DFT results

| compound | space group | system | experiment | functional | remark | result |
|---|---|---|---|---|---|---|
| Cs₂TlAlCl₆ | P4/mmm | - | - | r²SCAN | - | volumetric mass density 3.624 g/cc; ⟨dNN⟩ 2.763 Å; cell length a 5.557 Å; lattice parameter c 10.53 Å; average of the 6 shortest interatomic distances from the Al site 2.559 Å |
| MgCrGaO₄ | Imma | - | - | GGA-PBEsol | not the ground state | direction-averaged hole mass mh (harmonic mean) 2.361 m_0; largest atomic spin magnetic moment 2.783 μB; median optical transition energy 6.933 eV |
| Cs₂LiIrO₆ | Fm3̄m | - | - | SOGGA11-X | - | average volume per atom 15.8 Å3/atom |
| Nb2Co3Zn2 | R-3m | no spin | - | HISS | doubtful: it includes the strain energy of another functional's geometry | relative energy (reference: run with ferromagnetic initial moments) 329.0 meV per Co atom |
| Nb₃SnC | Cmcm | +3% biaxial strain in the (100) plane | - | r²SCAN | - | largest Nb–ligand distance in the first coordination shell 2.244 Å; lattice strain Δd/d0 of the (100) planes -3.658 % |
| Fe₆Cu₃PdNi₂ | P4/mmm | -2.25% biaxial strain in the (001) plane | - | r²SCAN | - | average volume per atom 11.7 Å3/atom |
| copper metavanadate (CuV₂O₆) | Amm2 | - | - | r²SCAN | doubtful | CBM effective mass 4.82 m_0 |
| ordered ScSe₀.₂S₀.₈ | Immm | - | - | HSE | - | mean density of states in a window of roughly ±0.2 eV centred on EF 0.437 states/eV per atom |
| C₄H₁₀N₄Se₂ | P1̄ | at 4 GPa | - | HSE06+D3 | - | average volume per atom 8.8 Å3/atom |
| H₄Pb₂CuO₄Cl₂ | P4mm | - | - | PBEsol+SOC | - | largest atomic spin magnetic moment 0.603 μB; largest single-atom μ_orb (magnitude) 0.123 μB |
| NbN | I41md | - | NbN (hexagonal epsilon-NbN, P63/mmc): shear modulus 200.5 GPa (ceramic, 300 K, ultrasonic interferometry); NbN (hexagonal): Young's modulus 480 GPa | GGA-PBEsol | - | GH 250.0 GPa; aggregate Young's modulus Y (VRH) 602.1 GPa; elastic constant C11 733.2 GPa; elastic constant C12 158.4 GPa; elastic constant C13 154.6 GPa |
| Eu₄La₄Sb₃As | Amm2 | - | - | r²SCAN | - | magnetic moment per atom 2.53 Bohr magnetons per atom |